First-principles data

crystal, symmetry, case, theory, remark, result, measured
CoSi, Pnma, -, HSE06, -, average volume per atom 11.1 Å3/atom, -
Hf2WPd, P4/mmm, +3% uniaxial strain along [110], HSE06, -, computed bandgap 0.00 eV, -
Cu3Ni3Sn2, Fmmm, -1.5% biaxial strain in the (100) plane, HSE06, -, average volume per atom 13.2 Å3/atom, -
MgSn2As2, C2/m, -, OFR2, -, mean density of states in a window of roughly ±0.4 eV centred on E_F 0.264 states/eV per atom, -
Sc6O, "P-31m, No. 162", -1.5% [0001] uniaxial strain, r²SCAN+D3(BJ)-ATM, -, average volume per atom 20.5 Å3/atom, -
Mo2TiS3Se3, "R3, No. 146", -, MS-B86bl, -, mean density of states in a window of roughly ±0.2 eV centred on E_F 0.429 states/eV per atom, -
Nb6Pt3CuNi2, C2/m, at 20 GPa, r²SCAN-L, -, computed bandgap 0.00 eV, -
Zr2AuAg, "Cmmm, No. 65", with the lattice vectors of Zr2AuZn, HSE03, -, mean density of states in a window of roughly ±0.2 eV centred on E_F 0.783 states/eV per atom; ⟨v_F⟩ 5.935 10⁵ m/s, -
Cs2Y2MgZnSe6, "Amm2, No. 38", -, PBEsol, -, average volume per atom 29.9 Å3/atom, -
PtNO2F6, "Cmmm, No. 65", -, r²SCAN+D3(BJ), -, lowest optical-branch frequency at the BZ center (negative for an imaginary mode) -318.5 1/cm, -
MgHg2ZnTe4, "Pmm2, No. 25", -, r2SCAN, -, "computed direct gap E_g,dir 0.740 eV", -
Fe2Co, "I4/mmm, No. 139", under 4 GPa, LDA, -, computed bandgap 0.00 eV, -
Cu2HgPbTe4, "I-42m, No. 121", -, PET-OMAD-S (machine-learned potential), "metallic, and in good metals electrons carry most of the heat; the lattice part leaves out scattering by electrons, so may be too high", "lowest optical-branch frequency at the BZ center (negative for an imaginary mode) 34.23 1/cm; orientation-averaged phonon thermal conductivity at 300 K 1.569 W/mK; in-plane (⊥ c) lattice thermal conductivity at 300 K 1.804 W/mK; lattice thermal conductivity κ_L along c at 300 K 1.098 W/mK; isotopically pure lattice thermal conductivity κ_pure at 300 K, averaged over x, y and z 1.575 W/mK", -
Ba2SrMoO6, "Fm-3m, No. 225", -, PBEsol, -, elastic tensor component C11 241.8 GPa; elastic tensor component C12 51.60 GPa; elastic tensor component C44 10.42 GPa, -
chalcostibite CuSbS2, Pnma, +2.4% biaxial strain in the (100) plane, PBEsol, -, average volume per atom 20.7 Å3/atom, unstrained CuSbS2 (Pnma): volume 20.69 Å³/atom (diffraction)
Y2SiTe, P4/mmm, -, PBEsol+SOC, -, mean density of states in a window of roughly ±0.2 eV centred on E_F 0.270 states/eV per atom; ⟨v_F⟩ 4.841 10⁵ m/s, -